Simulation summary

Task: estimate the SevenNet-0 (machine-learned potential) result for Co10Pd5Ni (space group #6).
Answer: heat of formation 0.08 eV/atom

Q: What does DFT (r2SCAN) give for Sn2HfTiO6 (space group Fm-3m)?
A: The heat of formation is -2.52 eV/atom.

Task: estimate the PET-OMAD-S (machine-learned potential) result for Si5GeP8 (space group #6).
Answer: heat of formation 0.06 eV/atom

Q: What does DFT-PBE give for Ga2PN (space group #115)?
A: The heat of formation is -0.21 eV/atom.

Q: What does MACE-MPA-0 (machine-learned potential) give for Ti5Sn3 (space group #193)?
A: The heat of formation is -0.35 eV/atom.

Q: What does optB88-vdW give for BaPb2Sn3O9 (space group #123)?
A: The heat of formation is -1.90 eV/atom.

Q: What does DFT-PBEsol give for PdAu (space group #221)?
A: The heat of formation is -0.06 eV/atom.

Q: What does SevenNet-0 (machine-learned potential) give for AuBiS2 (space group #156) (remark: doubtful: it includes the strain energy of another functional's geometry)?
A: The heat of formation is -0.13 eV/atom.

Q: What does DFT (LDA) give for BeZn3Te4 (space group Cc) (remark: doubtful: it includes the strain energy of another functional's geometry)?
A: The heat of formation is -0.34 eV/atom.

Q: What does PET-OMAD-S (machine-learned potential) give for vacancy-ordered double perovskite Rb2SnCl6 (space group Fm-3m)?
A: The heat of formation is -1.54 eV/atom.
When Rb2SnCl6 (Fm-3m) is measured, the formation enthalpy is -1529 kJ/mol (powder, 298 K, solution calorimetry).

Q: What does DFT (LDA) give for ScBN2 (space group P-6m2) (remark: doubtful: it relaxed to a cell whose proportions differ from the given one's by over 8%)?
A: The heat of formation is -0.17 eV/atom.

Task: estimate the SevenNet-0+D3(BJ) (machine-learned potential) result for Pb2BiNbO6 (space group Amm2).
Answer: heat of formation -1.68 eV/atom